Calculated properties

monoclinic BaSrZrO₄ (C2/m, #12) | r²SCAN | calculated band gap 3.93 eV
monoclinic Ba₃CS (C2/m, #12) | r²SCAN (remark: the magnetic order is undecided) | net magnetic moment 0.14 μB per atom
orthorhombic TaCoB₂ (Pnma, #62) | r²SCAN | volume 9.4 Å³ per atom
SrYGaTe4 (C2/m) | r²SCAN | volume 37.7 Å³ per atom
orthorhombic ScCoB₄ (Cmmm, #65) | r²SCAN | formation energy -0.65 eV per atom
triclinic MnPt₂AsF₃ (P1̄, #2) | r2SCAN+rVV10 | largest atomic moment 4.18 μB | magnetisation 0.00 T | size of the spin polarisation at Fermi level 0.00 % | lead of parallel spins over the best other order -25 meV per magnetic atom
monoclinic Fe₄Co₃Ni (P2/m, #10) | r²SCAN | formation energy -0.17 eV per atom
ZnV2O6 (Pbcn) | HSE | calculated least direct gap 3.52 eV [experimental value: ZnV2O6 (C2/m): smallest direct gap = 2.6 eV (powder, diffuse reflectance)]
tetragonal Li₈Zn₂Ni₆O₁₅ (I4/mmm, #139) | r²SCAN | formation energy -1.55 eV per atom
TiMo6Mn (R-3m), j: 0.9, double counting: fixed, kelvin: 600 | PBEsol+DMFT at 600 K with J = 0.9 eV and a fixed double counting | magnetic ions' share of the states at the poorer edge of the gap by DMFT, taken as 0 if there is no gap or a wide band sets it 0.00 %
trigonal MgScCl₄ (P3m1, #156) | r2SCAN+rVV10 | formation energy -2.25 eV per atom
tetragonal iridium dioxide (P4₂/mnm, #136) | r²SCAN | shear modulus 109 GPa | Young's modulus 291 GPa